Calculated properties

Calculations on Ba2Bi2O5 (P3121) with r²SCAN+U yield a volume of 19 Å³ per atom.
Calculations on BiSb₃S₆ (P2₁/m) with r²SCAN+rVV10 yield a volume of 25 Å³ per atom.
With r²SCAN, we obtain for Mo₃B₂ (P4/mbm) a volume of 11 Å³ per atom.
Calculations on Tl₂ZrS₃ (P2₁/m) with r²SCAN+rVV10 yield a volume of 25 Å³ per atom. Measurements on it find a volume of 25.30 Å³/atom (293 K, diffraction).
Calculations on LaSc₂TlN (P4/mmm) with r²SCAN yield a volume of 21 Å³ per atom.
With r²SCAN, we obtain for Co8Ge (I4/mmm) a volume of 11 Å³ per atom.
Calculations on CuTaO3 (C2/m) with HSE06 yield a volume of 14 Å³ per atom.
With r²SCAN, we obtain for ZnTi₃N₂ (P6₃/mmc) a volume of 12 Å³ per atom.
Calculations on (NH₄)₂Cd₄ClF₉ (P2₁/m) with r²SCAN yield a volume of 11 Å³ per atom.
With r²SCAN+rVV10, we obtain for NiAs-type TiTe (P6₃/mmc) (no spin) a volume of 21 Å³ per atom. In the lab, TiTe (P63/mmc) shows a volume of 20.34 Å³/atom (diffraction).
With r²SCAN, we obtain for ZnO (Immm) a volume of 11 Å³ per atom. As measured, ZnO (P63mc) has a volume of 11.90 Å³/atom (298 K, diffraction).
Calculations on AgGa₆Br₆Cl₅ (P1) with rev-vdW-DF2 yield a volume of 29 Å³ per atom.
With HSE06+D3, we obtain for Ag2HgGeSe3S (Cm) a volume of 24 Å³ per atom.
Calculations on GdRu2Si2 (I4/mmm) with r²SCAN yield a volume of 17 Å³ per atom.
Calculations on K₃Th₄Ir₁₀Si₁₀ (I4/mmm) with r²SCAN+rVV10 yield a volume of 22 Å³ per atom.
With r²SCAN+U, we obtain for brannerite-type ZnV₂O₆ a volume of 11 Å³ per atom. Experimentally, ZnV2O6 (C2) has a volume of 11.07 Å³/atom (diffraction).
Calculations on Ti₂SiSeS (P4/nmm) with r²SCAN yield a volume of 17 Å³ per atom.
Calculations on Ba₂As (P3̄m1) with r²SCAN+rVV10 yield a volume of 53 Å³ per atom. When Ba2As (I4/mmm) is measured, the volume is 38.07 Å³/atom (diffraction).
Calculations on Na₈HfO₆ (R3̄) with r²SCAN yield a volume of 13 Å³ per atom.
Calculations on MgBe₂Zn₂Po₅ (C2) with r²SCANh yield a volume of 30 Å³ per atom.
With r²SCAN+rVV10, we obtain for MgInPTe (Pmn2₁) a volume of 29 Å³ per atom.
With HSE06, we obtain for ordered BaTe₀.₅S₀.₅ (R3̄m) a volume of 38 Å³ per atom.
Calculations on BaSr₂O₃ (P3̄m1) with r²SCAN yield a volume of 18 Å³ per atom.
Calculations on Ho2S3 (R-3c) with HSE06 yield a volume of 25 Å³ per atom.